Calculated properties

At the MS1 level, Pt$_2$NbSSe$_5$ [P3m1] (at 2 GPa) shows a D(E) averaged from about 0.2 eV below to about 0.2 eV above E$_F$ of 0.286 states/eV per atom.

According to DFT (PBEsol), InCuOTe [P4/nmm] has a D(E) averaged from about 0.2 eV below to about 0.2 eV above E$_F$ of 0.325 states/eV per atom.

According to DFT (PBEsol), Cu$_3$Mn$_2$ [I4/mmm] (remark: not the ground state) has a D(E) averaged from about 0.2 eV below to about 0.2 eV above E$_F$ of 0.632 states/eV per atom, a spin polarization P close to the Fermi level of -42.70 % and a largest atomic spin magnetic moment of 3.446 μ_B.

At the DFT-LDA level, IrRu [I41/amd] shows a D(E) averaged from about 0.2 eV below to about 0.2 eV above E$_F$ of 0.894 states/eV per atom and a mean Fermi velocity ⟨v$_F$⟩ of 6.645 10⁵ m/s.

According to LDA+SOC, Sr2Pd4As3 [I-4m2] (at 6 GPa) has a D(E) averaged from about 0.2 eV below to about 0.2 eV above E$_F$ of 0.485 states/eV per atom.

At the r2SCAN meta-GGA level, L12 Fe$_3$Ge (+1% biaxial strain in the (001) plane) shows a D(E) averaged from about 0.2 eV below to about 0.2 eV above E$_F$ of 0.394 states/eV per atom, a mean Fermi velocity ⟨v$_F$⟩ of 5.302 10⁵ m/s, a spin polarization P close to the Fermi level of 5.79 %, a largest atomic spin magnetic moment of 2.725 μ_B, a strain energy E$_s$ of 1.245 meV per atom and an average in-plane stress (tensile positive) of 1.623 GPa. As measured, unstrained Fe3Ge (Pm-3m) has an ordered moment of 2.2 μB (for Fe, magnetization and Mossbauer spectroscopy).

At the r2SCAN meta-GGA level, MgCoV$_2$ [F$\bar{4}$3m] shows a D(E) averaged from about 0.2 eV below to about 0.2 eV above E$_F$ of 0.213 states/eV per atom, a mean Fermi velocity ⟨v$_F$⟩ of 2.000 10⁵ m/s, a spin polarization P close to the Fermi level of -17.61 % and a largest atomic spin magnetic moment of 2.175 μ_B.

According to WC, TiRh4Al5 [P4/mmm] (-2.25% biaxial strain in the (001) plane, other dimensions held) has a D(E) averaged from about 0.2 eV below to about 0.2 eV above E$_F$ of 0.320 states/eV per atom.